* PbSb [P4/mmm]: r²SCAN+D3(BJ) V/N 30.7 Å³ per atom
* rock-salt CdTe [Fm-3m]: DFT (PBE) V/N 28.8 Å³ per atom; vs measured: CdTe (F-43m): volume = 34.01 Å³/atom (diffraction)
* rhombohedral BiFeO3 [R3c], (0001) biaxial strain, ε = +2.4%: DFT (PBEsol) V/N 12.5 Å³ per atom; vs measured: unstrained BiFeO3 (R3c): volume = 12.47 Å³/atom (295 K, diffraction)
* GeN4SnZn2 [Pc]: PET-MAD-S 1.6 (machine-learned potential) V/N 12.4 Å³ per atom
* Cs2F6Ge [Fm-3m]: PBE+D3(BJ) V/N 20.8 Å³ per atom; vs measured: volume = 20.18 Å³/atom (diffraction)
* MoSi6W2 [C2/m], [100] axis strained uniaxially by +1.5%: PET-OMat-S (machine-learned potential) V/N 13.8 Å³ per atom
* Ba2O6SnZr [P4/mmm]: DFT (PBEsol) V/N 14.4 Å³ per atom
* Ge2NiPd [Pmc21]: DFT (LDA) V/N 14.2 Å³ per atom
* Ga4NP3 [P-43m]: DFT (PBEsol) V/N 17.6 Å³ per atom
* Co7Mo6 μ phase, (0001) biaxial strain, ε = +0.8%: EAM (force field) V/N 13.7 Å³ per atom; vs measured: unstrained Co7Mo6 (R-3m): volume = 12.90 Å³/atom (diffraction)
* ZrPtS4 [P2/m], +1.5% uniaxial strain along [010]: PBE+D3(BJ) V/N 19.7 Å³ per atom
* Hg8STe7 [Pmmm]: optB88-vdW V/N 28.2 Å³ per atom
* brookite O2Ti: PET-OMAD-S+D3(BJ) (machine-learned potential) V/N 10.5 Å³ per atom; vs measured: volume = 10.72 Å³/atom (diffraction)
* InGa3Te4 [P3m1], +3% biaxial strain in the (0001) plane: MACE-MPA-0+D3(BJ) (machine-learned potential) V/N 31.9 Å³ per atom
* CaCdPb [P-62m], +2% uniaxial strain along [1-100]: DFT (PBEsol) V/N 27.0 Å³ per atom
* CoNi2Cu [P4mm], -2% biaxial strain in the (001) plane: MACE-MPA-0 (machine-learned potential) V/N 11.0 Å³ per atom